DFT results

PBEsol gives trigonal NbNi2TiZn2 (space group P-3m1, trigonal) (at 20 GPa) a volume of 11.9 Å³/atom.
r2SCAN+rVV10 gives rhombohedral HfSe6SnZr (space group R3, rhombohedral) a volume of 26.0 Å³/atom.
r²SCAN predicts that tetragonal ordered Ir2Ge0.5Si0.5 (space group P4mm, tetragonal) has a volume of 14.7 Å³/atom.
In the lab, unstrained BP (F-43m) shows a volume of 11.77 Å³/atom (diffraction). vdW-DF3-opt2 predicts that wurtzite boron phosphide (-1.6% uniaxial strain along [11-20]) has a volume of 11.5 Å³/atom.
HSEsol+SOC predicts that hexagonal AlTa2 (space group P63/mmc, hexagonal) has a volume of 16.7 Å³/atom.
PET-MAD-S 1.6 (machine-learned potential) predicts that tetragonal ordered Si1.5Ge0.5C (space group I-4m2, tetragonal) (+1.5% biaxial strain in the (100) plane) has a volume of 13.4 Å³/atom.
MACE-MPA-0 (machine-learned potential) gives ZrTiVN3 (space group Imm2) a volume of 10.3 Å³/atom.
LDA gives rhombohedral CsScTe2 (space group R-3m, rhombohedral) a volume of 33.1 Å³/atom.